First-principles data

## Ba₄C₂CuNaO₁₀ (I4̄2m, tetragonal)
DD-RSH-CAM results
calculated band gap: 5.10 eV

## CsIn₂KO₂ (Cm, monoclinic), +2.4% shear strain between [001] and [010]
HSE06 results
calculated band gap: 1.25 eV

## Cd₂HgSTe₂ (Cm, monoclinic)
r²SCAN0+SOC results
calculated band gap: 1.54 eV

## W4Mo (Fmmm), +2.4% uniaxial strain along [010], other dimensions held
PBEsol results
calculated band gap: 0.00 eV

## Te2As2S (R-3m)
LDA (VWN) results
calculated band gap: 0.46 eV

## FeI₄ (Cmmm, orthorhombic)
HSE06 results
calculated band gap: 0.00 eV

## AuKSe (Cmcm, orthorhombic)
HSE06@PBE results
calculated band gap: 2.72 eV

## Al₃As₂B₂P₃ (R3m, rhombohedral)
revTPSS results
calculated band gap: 0.47 eV

## Ti3NiPd2Ge3 (Amm2), +4.5% uniaxial strain along [100], other dimensions held
r²SCAN results
calculated band gap: 0.00 eV

## Al₂Cu₃Mo₃ (P4̄m2, tetragonal)
WC results
calculated band gap: 0.00 eV

## As₂La₆PSb₃ (C2/m, monoclinic)
OFR2 results
calculated band gap: 0.00 eV

## Au₂HPS₄ (P1, triclinic)
HSE06 results
calculated band gap: 3.08 eV

## FeSb2 (I4/mcm), on the lattice of FeBi2
HSE06 results
calculated band gap: 0.00 eV
measured: unstrained FeSb2 (marcasite, orthorhombic Pnnm): band gap = 0.03 eV (single crystal, four-probe resistivity)

## BCu₂GaTe₄ (I4̄, tetragonal)
HSE06 results
calculated band gap: 1.62 eV

## BiMg₄N₆Nb (Cm, monoclinic)
HSE06 results
calculated band gap: 2.56 eV

## OTe₂Zn₃ (Cmc2₁, orthorhombic)
HISS results
calculated band gap: 1.90 eV